First-principles data

Calculations on Ta5C3 (P6_3/mcm) with DFT (PBEsol) yield an atomic volume of 12.3 Å^3/atom. Calculations on wurtzite gallium phosphide with revPBE+D3(BJ) yield an atomic volume of 20.4 Å^3/atom. In the lab, GaP (F-43m) shows a volume of 20.24 Å³/atom (diffraction). Calculations on NiMn (R-3m) with DFT-LDA yield an atomic volume of 10.0 Å^3/atom. Experiment gives NiMn (P4/mmm) a volume of 11.89 Å³/atom (diffraction). Calculations on Sc2Ta2Al3GaSi4 (C2) ((001) in-plane biaxial strain of -1%) with DFT (PBE) yield an atomic volume of 16.4 Å^3/atom. Calculations on ScCuS2 (P3m1) (uniaxially strained by -0.8% along [0001]) with DFT (PBEsol) yield an atomic volume of 17.5 Å^3/atom. Experiment gives unstrained ScCuS2 (P3m1) a volume of 18.40 Å³/atom (diffraction). Calculations on YSc3InN5 (Cm) with PET-OMAD-S (machine-learned potential) yield an atomic volume of 12.1 Å^3/atom. With DFT (PBE), we obtain for Ni5S8 (C2/m) an atomic volume of 15.5 Å^3/atom. With DFT (PBEsol), we obtain for BaSrZr2O6 (Amm2) (+1% uniaxial strain along [001]) an atomic volume of 14.5 Å^3/atom.